- orthorhombic Nb2AsP (Imm2), (010) surface plane, 8.6 Å film: DFT-PBEsol E_vac − E_F 4.6 eV
- cubic VNiSi (F-43m), (110) surface plane, 3.8 Å film: DFT-PBEsol E_vac − E_F 4.5 eV
- rhombohedral Hg2PBr (R3m), sheet, 2 layers: PBE+D3(BJ) (remark: doubtful) E_vac − E_F 5.2 eV
- trigonal AuPdSn2 (P-3m1), (11-20) surface plane, 6.3 Å film: r²SCAN+SOC E_vac − E_F 4.3 eV
- cubic IrAl3 (Pm-3m), (111) surface plane, 6.7 Å film: revPBE E_vac − E_F 4.6 eV
- cubic BaPtSi (P213), (001) surface plane, 9.9 Å film: DFT-PBEsol E_vac − E_F 3.1 eV
- aluminium nitride, neutral missing aluminum atom in a sheet, 32-atom cell: DFT-PBEsol E_vac − E_F 5.1 eV
- TaNbC2 (P4/mmm), (110) surface, 6.7 Å film: r²SCAN+rVV10 E_vac − E_F 3.5 eV
- monoclinic CoNiAl2 (P21), (100) surface plane, 4.6 Å film: DFT-PBEsol E_vac − E_F 4.7 eV
- L12 TiPt3, (111) surface plane, 9.0 Å film: DFT (r2SCAN) E_vac − E_F 5.3 eV; vs experiment: work function 5.02 eV (single crystal, (111) face, ultraviolet photoelectron spectroscopy)
- RuNi3 (Pmmn), (100) surface, 6.2 Å film: DFT-PBEsol E_vac − E_F 5.2 eV
- WMoSi4 (C2/m), (100) surface, 15.6 Å film: DFT-PBEsol E_vac − E_F 4.5 eV
- tetragonal ScAuGe (P4/nmm), (100) surface plane, 11.9 Å film: DFT-PBE E_vac − E_F 3.8 eV
- ScAg, (110) film, about 10 Å thick, with Zn for the outermost Sc: RPBE E_vac − E_F 3.9 eV
- WMoTe4 (Pmn21), sheet, 2 layers: DFT (r2SCAN) E_vac − E_F 4.6 eV
- indium metal, (111) film, about 10 Å thick, with Pb for the outermost In: DFT-PBE E_vac − E_F 3.6 eV
- trigonal Au2Ge2Te5 (P-3m1), (11-20) surface plane, 4.2 Å film: DFT-PBE E_vac − E_F 4.5 eV
- tetragonal Ti2CoAl3 (P4mm), (110) surface plane, 6.1 Å film: DFT-PBEsol E_vac − E_F 4.2 eV
- orthorhombic PtNiSi2 (Pmn21), (010) surface plane, 10.8 Å film: DFT (r2SCAN) E_vac − E_F 4.9 eV
- tetragonal Ca3Cu2O4Cl2 (I4/mmm), (101) surface plane, 3.8 Å film: DFT-PBE E_vac − E_F 5.2 eV
- monoclinic NbWSi4 (P21/m), (010) surface plane, 6.9 Å film: DFT-PBEsol E_vac − E_F 4.2 eV
- NiAs-type platinum monobismuthide (P63/mmc), (11-20) surface plane, 8.7 Å film: DFT-PBEsol E_vac − E_F 4.3 eV
- L10-ordered MnGa, (101) surface plane, 6.5 Å film: DFT-PBE E_vac − E_F 4.5 eV
- Nb3Co8 (C2/m), (100) surface, 8.0 Å film: DFT-PBE E_vac − E_F 4.3 eV